compound; symmetry; case; functional; remark; result; observed
ilmenite CdSnO3; R-3; +3% isotropic strain within the (10-10) plane; GGA-PBEsol; -; "unit-cell parameter c 15.44 Å; density ρ 6.870 g/cm^3; mean nearest-neighbour distance 2.104 Å; min. O–1NN distance 2.062 Å; longest O–neighbour distance in the first coordination sphere 2.285 Å; lattice strain Δd/d0 of the (10-10) planes -2.602 %"; "unstrained CdSnO3 (R-3): a = 5.453, c = 14.96 Å; unstrained CdSnO3 (perovskite type, Pnma): density 7.615 g/cm³ (X-ray cell volume)"
CdHgTe2; P-4m2; -2% uniaxial strain along [100]; GGA-PBEsol; -; "unit-cell parameter c 6.577 Å; density ρ 6.895 g/cm^3; mean nearest-neighbour distance 2.809 Å; min. Hg–1NN distance 2.815 Å; longest Hg–neighbour distance in the first coordination sphere 2.818 Å; avg. transverse strain εT 0.694 %"; -
PdCuSn2; P-3m1; -; GGA-PBEsol; doubtful; unit-cell parameter c 15.77 Å; -
Sb8Te9; R-3m; +1% uniaxial strain along [11-20]; PBE+D3(BJ); -; "unit-cell parameter c 99.98 Å; density ρ 6.604 g/cm^3; mean nearest-neighbour distance 3.019 Å; min. Te–1NN distance 3.000 Å; longest Te–neighbour distance in the first coordination sphere 3.164 Å; avg. transverse strain εT -0.352 %"; unstrained Sb8Te9 (R-3m): a = 4.274, c = 102.69 Å (293 K, diffraction)
beta-quartz GeO2; -; under 4 GPa; GGA-PBEsol; doubtful; "unit-cell parameter c 5.898 Å; mean nearest-neighbour distance 1.724 Å; min. O–1NN distance 1.724 Å; longest O–neighbour distance in the first coordination sphere 1.724 Å"; -
alpha-B; R-3m; -1.6% biaxial strain in the (10-10) plane; GGA-PBEsol; -; "unit-cell parameter c 12.30 Å; density ρ 2.576 g/cm^3; mean nearest-neighbour distance 1.705 Å; min. B–1NN distance 1.644 Å; longest B–neighbour distance in the first coordination sphere 1.993 Å; lattice strain Δd/d0 of the (10-10) planes 0.532 %"; "unstrained B (R-3m): a = 4.918, c = 12.581 Å (diffraction); unstrained B (phase not stated): density 2.3 g/cm³ (293 K)"
Sr2HfRuO6; I4/m; +0.8% uniaxial strain along [100]; GGA-PBEsol; -; "unit-cell parameter c 8.027 Å; density ρ 7.192 g/cm^3; mean nearest-neighbour distance 2.111 Å; min. Hf–1NN distance 2.041 Å; longest Hf–neighbour distance in the first coordination sphere 2.049 Å; avg. transverse strain εT -0.228 %"; -
TaNbMoP3; R3; -0.8% isotropic strain within the (10-10) plane; GGA-PBEsol; -; "unit-cell parameter c 9.717 Å; density ρ 8.582 g/cm^3; mean nearest-neighbour distance 2.475 Å; min. Ta–1NN distance 2.480 Å; longest Ta–neighbour distance in the first coordination sphere 2.495 Å; lattice strain Δd/d0 of the (10-10) planes 0.768 %"; -
GeSi3C3Sn; P3m1; +0.75% isotropic strain within the (10-10) plane; GGA-PBEsol; -; "unit-cell parameter c 11.59 Å; density ρ 4.590 g/cm^3; mean nearest-neighbour distance 1.993 Å; min. Ge–1NN distance 2.291 Å; longest Ge–neighbour distance in the first coordination sphere 2.400 Å; lattice strain Δd/d0 of the (10-10) planes -0.512 %"; -
wurtzite GaAs; P63mc; -2% biaxial strain in the (10-10) plane; GGA-PBEsol; -; "unit-cell parameter c 6.443 Å; density ρ 5.458 g/cm^3; mean nearest-neighbour distance 2.423 Å; min. Ga–1NN distance 2.423 Å; longest Ga–neighbour distance in the first coordination sphere 2.440 Å; lattice strain Δd/d0 of the (10-10) planes 1.188 %"; "unstrained GaAs (F-43m): density 5.32 g/cm³ (semi-insulating); unstrained GaAs (P63mc): a = 3.989, c = 6.564 Å (powder)"
KNbO3; P4mm; -2.4% biaxial strain in the (001) plane; GGA-PBE; doubtful; unit-cell parameter c 4.962 Å; unstrained KNbO3 (tetragonal perovskite, P4mm): a = 4.002, c = 4.064 Å
CsPbCl2Br; P4/mmm; +2.4% isotropic strain within the (100) plane; GGA-PBE; -; "unit-cell parameter c 6.177 Å; density ρ 3.947 g/cm^3; mean nearest-neighbour distance 3.162 Å; min. Cs–1NN distance 4.090 Å; longest Cs–neighbour distance in the first coordination sphere 4.262 Å; lattice strain Δd/d0 of the (100) planes -0.719 %"; -